DFT results

compound; space group; system; expt.; theory; remark; result
SiSn; P3̄m1; -; -; PET-OMAD-S (machine-learned potential); -; lowest zone-center optical phonon frequency (negative if imaginary) 39.87 1/cm
Ni₄AuAgIn₆; P2/m; -; -; PET-OMat-S (machine-learned potential); -; formation energy from the elements -0.11 eV/atom
Rb₂SiH₅F; I4mm; -; -; HSE06; -; atomic volume 15.6 Å³/atom
Fe3Pt4Si; I4/mmm; -; -; r2SCAN; -; bulk modulus K 218 GPa
TaNbN₂; Pmma; -; -; LDA; doubtful: it includes the strain energy of another functional's geometry; formation energy from the elements -1.55 eV/atom
SiO2; P6222; -; volume = 13.23 Å³/atom (diffraction); CHGNet 0.3.0 (machine-learned potential); -; atomic volume 14.1 Å³/atom
Ag₅Au₃; P2/m; -; -; r2SCAN; -; formation energy from the elements -0.05 eV/atom
ScSiTe3; R-3; -; -; CAM-B3LYP; -; theoretical bandgap energy 3.84 eV
Rb₂PbHfSe₄; P1̄; atomic ordering with P1̄ symmetry; -; r2SCAN; -; effective mass of electrons 1.30 m0
Sn2O3H2; R-3; -; -; GW (G0W0@PBEsol); -; theoretical bandgap energy 3.92 eV
Sc₂Zr₃N₄; P3̄m1; -; -; r2SCAN; -; "cell parameter a 3.233 Å; cell length c 13.11 Å; crystal density 5.873 g cm⁻³; average nearest-neighbour interatomic distance 2.260 Å"
AuSn; R3̄m; -; -; WC; -; "density of states within about 0.2 eV of the Fermi energy 0.430 states/eV per atom; mean Fermi speed 13.41 10⁵ m/s; energy relative to the P4/mmm phase -99.42 meV/atom"
IrRh₆Zn; P4/mmm; -; -; PET-OMAD-S (machine-learned potential); without LO-TO splitting; highest phonon wavenumber at q = 0 (without LO–TO splitting) 234 1/cm
β-Li₃N; -; strained +3% in shear between [112̄0] and [11̄00]; -; PBEsol; -; theoretical minimum vertical band gap 2.141 eV
Ta₅CoSi₂; P4̄m2; -; -; PBEsol; without LO-TO splitting; highest phonon wavenumber at q = 0 (without LO–TO splitting) 316 1/cm
CFN; I4mm; at 4 GPa; -; rVV10; -; atomic volume 12.8 Å³/atom
C₃H₆N₈; P1̄; -; -; HSEsol; -; theoretical bandgap energy 5.21 eV
CsRbOsO₄; I4̄; -; -; PBEsol; -; "cell parameter a 6.631 Å; cell length c 8.380 Å; crystal density 4.259 g cm⁻³; average nearest-neighbour interatomic distance 2.104 Å"
MnIrZn₄; Immm; -; -; PBEsol; not the ground state; atomic volume 13.4 Å³/atom
CN; Pnnm; 16 GPa; -; HSE12s; doubtful: the k-points may have missed a band edge, or a crossing of bands; theoretical bandgap energy 5.87 eV
ZnSiO₃; Ibam; -; -; PBEsol; doubtful: a label or description may not fit the structure that was computed; one-third of the trace of the high-frequency dielectric tensor 2.723
10H-ZnS; -; -; ZnS (zincblende, F-43m): band gap = 3.68 eV (300 K); GW (G0W0@r²SCAN); doubtful: the k-mesh, or the interpolation on it, may be too coarse; theoretical minimum vertical band gap 3.543 eV
Ta₄V₃W; P4/mmm; -; -; PBEsol; -; density of states within about 0.2 eV of the Fermi energy 1.432 states/eV per atom
C₂H₆Hg; P2₁/c; 2 GPa; -; PBEsol+D3(BJ); -; direction-averaged hole mass mh (harmonic mean) 1.377 m0
CuAg; Pmma; with the lattice vectors of AgAu; -; HISS; doubtful; mean Fermi speed 13.55 10⁵ m/s
Hf₃Cr₂C₄N; R3m; -; -; MACE-MPA-0 (machine-learned potential); -; "Voigt–Reuss–Hill shear modulus 150.1 GPa; modulus of elasticity (Hill average) 373.4 GPa; second-order elastic constant C11 447.8 GPa; second-order elastic constant C12 156.1 GPa; second-order elastic constant C13 139.3 GPa; second-order elastic constant C33 419.4 GPa"
V₂PtNi₃; P4/mmm; -; -; PBEsol; -; formation energy from the elements -0.16 eV/atom
Al₃B₃N₄As₂; P3m1; (0001)-plane biaxial strain: -1.5%; -; rev-vdW-DF2; -; atomic volume 11.0 Å³/atom
Nb₃SnC; Cmcm; -; -; r2SCAN; -; "cell parameter a 3.307 Å; b 11.44 Å; cell length c 8.623 Å; crystal density 8.337 g cm⁻³; average nearest-neighbour interatomic distance 2.331 Å; smallest first-neighbour distance of niobium 2.189 Å"
tetragonal spinel ZnV₂O₄; -; -; -; MS-B86bl; doubtful: it includes the strain energy of another functional's geometry; formation energy from the elements -2.03 eV/atom
CdZn₃O₄; P4̄m2; -; -; HSE06; doubtful: it includes the strain energy of another functional's geometry; formation energy from the elements -1.40 eV/atom
Sc₃AlO; Pm3̄m; -; -; MACE-MPA-0 (machine-learned potential); -; lowest zone-center optical phonon frequency (negative if imaginary) 147.6 1/cm